First-principles data

1. CsVSSe2 (P-1, triclinic): HSE06 magnetic moment per atom 0.20 μB/atom
2. CaLa2ZrO6 (P21/c), (010) surface, 6.0 Å film: PBEsol valence band maximum below the vacuum level 5.07 eV
3. double perovskite Cs2NaSbCl6 (Fm-3m, cubic), O_i^0 center, vs. pure elements, 30 atoms/cell: r2SCAN+D3(BJ)-ATM E_form 0.95 eV
4. Cd2HgZnTe4 (Pm, monoclinic), V_Hg^0 center, 32-atom host supercell: r²SCAN mean outward relaxation of the nearest neighbours around the defect -0.235 Å, displacement d_max of the most displaced host atom 0.282 Å
5. Cs2SeS2 (Cmc2_1, orthorhombic), V_Cs^0 center (site 1 of 2), 40-atom host supercell: HSE06 cell spin magnetic moment 1 μ_B, maximum local spin moment 0.147 μ_B
6. ScTi15In4C8P4 (P3m1, trigonal): HSE06 electronic DOS in a window of about ±0.4 eV centered on the Fermi energy 0.370 states/eV per atom
7. Ta2Mo2S7Se (Cm, monoclinic): r2SCAN+D3(BJ) ΔH_f -1.11 eV atom⁻¹
8. RbCO2 (Pbam), (010) surface, 11.3 Å film: r²SCAN workfunction 3.89 eV
9. arsenopyrite-type FeSbS: MS-PBEl (remark: doubtful: it includes the strain energy of another functional's geometry) ΔH_f -0.30 eV atom⁻¹
10. Mo2C (R-3m, rhombohedral): WC electronic DOS in a window of about ±0.2 eV centered on the Fermi energy 0.556 states/eV per atom, average Fermi velocity 5.373 10⁵ m/s
11. CaCrO3 (Pnma), (001) surface, 5.2 Å film: r2SCAN+rVV10 (remark: not the ground state; doubtful: it includes the strain energy of another functional's geometry) surface energy σ 1.34 J/m²
12. Na3AlAs2 (Ibam), Sn substituting for As, 1 in 16: r²SCAN substitutional energy 2.19 eV
13. In6GaN7 (I-4m2, tetragonal), As_N center (site 1 of 4), 7.14% As-doped: r²SCAN lattice parameter along the a axis 3.540 Å, cell parameter along the c axis 35.07 Å, average distance from the dopant site to its 4 nearest neighbors 2.408 Å, relative change in volume per atom 5.005 %
14. La4CoSnBi (P2_1/m, monoclinic), V_Sn^0 center, 28-atom host supercell: r²SCAN mean outward relaxation of the nearest neighbours around the defect 0.124 Å, displacement d_max of the most displaced host atom 0.215 Å
15. Al2In2PAsSb2 (Amm2, orthorhombic): OFR2 conduction-band effective mass 0.11 m0
16. Sr2RhGa6 (P-3m1), (10-10) surface, 15.6 Å film: PBEsol surface energy σ 0.66 J/m²
17. Zr8Cu (100) (I4/mmm, tetragonal), slab thickness = 14.2 Å: PBEsol workfunction 3.47 eV
18. Nb2Cu (101) (I4/mcm, tetragonal), slab thickness = 9.5 Å: PBEsol surface energy σ 2.53 J/m²
19. BaSeAsPO8 (Cm, monoclinic): r²SCAN (remark: doubtful: the cell and its end members may not have kept one structure) ΔH_mix relative to BaSeP2O8 (C2/m) and BaSeAs2O8 (C2/m) 1.820 meV atom⁻¹
20. TaRh2Zn (I4/mmm, tetragonal), Hg_Zn center, 1 out of 8: BEEF-vdW (remark: doubtful: it includes the strain energy of another functional's geometry) substitutional energy 1.69 eV
21. MgZn2-type BaMg2: PBEsol average volume per atom 32.4 Å³ per atom; vs measured: volume 34.16 Å³/atom (diffraction)
22. Sr3MgIn2, (110) film, around 9 angstroms thick, outermost indium swapped out for tin: SOGGA workfunction 3.12 eV
23. Y8ZnP3Te4 (R-3m, rhombohedral): r2SCAN+SOC electronic DOS in a window of about ±0.4 eV centered on the Fermi energy 0.401 states/eV per atom
24. β-Nb2C (10-10), slab thickness = 10.9 Å: SevenNet-0 (machine-learned potential) surface energy σ 2.39 J/m²